Simulation summary

r2SCAN gives Mn2CrP12 (C2/c, no. 15) a V/N of 14.1 Å^3/atom.

r²SCAN+rVV10 predicts that Nb3Mo3SnSi (R3) has a magnetization M of 0.00 μ_B/atom.

r2SCAN gives PtGeSe (P213) a high-frequency dielectric constant ε_∞ of 20.22, a minimum optical vibrational frequency of 102 cm-1, a maximum phonon frequency ω_max at Γ (with NAC) of 254 cm-1, a highest principal index of refraction of 4.50 and an average Born effective charge of Pt of -2.72 e.

r²SCAN+rVV10 predicts that CuSr2SbBr2 (R3m, no. 160) has a V/N of 30.8 Å^3/atom.

r2SCAN gives MgLa2Si2Te2 (P-3m1, no. 164) a ΔE_f of -1.16 eV/atom.

r2SCAN predicts that Sb2SiO5 (P21/c, no. 14) has a ΔE_f of -1.97 eV/atom.

r2SCAN gives K5Sb2I (I4/mcm, no. 140) a conduction-band effective mass of 0.57 m_e.

PBE gives Rh3SrAs (P4mm, no. 99) a ΔE_f of -0.45 eV/atom.

When CuHgSI (orthorhombic, low-temperature) is measured, the density is 6.71 g/cm³. r²SCAN+rVV10 gives CuHgSI (Pna21) a volumetric mass density of 6.81 g/cc, an energy above the convex hull of competing phases of 19 meV per atom and a crystal binding energy relative to isolated atoms of 2.62 eV/atom.

r²SCAN+rVV10 gives YTe5 (P4/nmm) a volumetric mass density of 6.44 g/cc, a crystal binding energy relative to isolated atoms of 3.48 eV/atom and an electronic DOS g(E_F) of 0.383 per eV per atom.

LDA predicts that Sc2TcIn (Fm-3m) has a ΔE_f of -0.36 eV/atom.

r²SCAN+rVV10 gives AlCsSiSe4 (I-4, no. 82) a theoretical electronic band gap of 3.18 eV.

PBEsol gives PbPt5Ge (P4/mmm, no. 123) an electron-phonon-coupling-weighted log-average phonon energy of 8.4 meV and a λ × mean-squared phonon energy of 12 meV².

r²SCAN+rVV10 gives Nd2SbTe3 (P4mm) a volumetric mass density of 7.28 g/cc, an energy above the convex hull of competing phases of -4 meV per atom and an electronic DOS g(E_F) of 0.14 per eV per atom.

r2SCAN predicts that TaTiH3 (P4/nmm, no. 129) has a volumetric mass density of 9.16 g/cc, a crystal binding energy relative to isolated atoms of 4.33 eV/atom and an electronic DOS g(E_F) of 0.205 per eV per atom.

r2SCAN predicts that In2NiMg2La (Cmcm, no. 63) has a volumetric mass density of 5.82 g/cc, a crystal binding energy relative to isolated atoms of 3.14 eV/atom and an electronic DOS g(E_F) of 0.54 per eV per atom.

r²SCAN+rVV10 predicts that Mg2Ba2SeS3 (Cm, no. 8) has a max. k_t² of 4.1 %, a maximum longitudinal piezoelectric stress coefficient of 0.79 C m⁻², a largest transverse piezoelectric stress coefficient e31,f of a film clamped in plane of 1.12 C m⁻², a maximum energy harvesting figure of merit e31,f²/ε of 5.8 GPa and a max. thickness-shear k² of 7.6 %.

r²SCAN+rVV10 predicts that GaThH (Cmcm, no. 63) has a magnetization M of 0.00 μ_B/atom.

isotropic Eliashberg theory in PBEsol predicts that Sn2RhY (Cmcm, no. 63) has an isotropic Migdal–Eliashberg critical temperature of 0.7 K.

In the lab, BaSnS2 (P21/c) shows a volume of 28.57 Å³/atom (diffraction). r²SCAN+rVV10 gives BaSnS2 (P21/c) a V/N of 28.0 Å^3/atom.

r2SCAN predicts that PbBaP2S6 (Pc, no. 7) has a high-frequency dielectric constant ε_∞ of 5.56, a lowest Γ-point optical vibrational wavenumber of 19 cm-1, a maximum phonon frequency ω_max at Γ (with NAC) of 603 cm-1 and a mean wavenumber of the polar vibrational modes of 23 cm-1.

Experimentally, Zn2CaSb2 (P-3m1) has a volume of 25.50 Å³/atom (diffraction). r²SCAN+rVV10 gives Zn2CaSb2 (P-3m1, no. 164) a V/N of 25.1 Å^3/atom.

vdW-DF3-opt2 predicts that NbInTe2 (P-6m2, no. 187) has a V/N of 28.7 Å^3/atom.

When CdNaAs (Pnma) is measured, the volume is 22.71 Å³/atom (diffraction). r2SCAN predicts that CdNaAs (Pca21, no. 29) has a V/N of 25.7 Å^3/atom.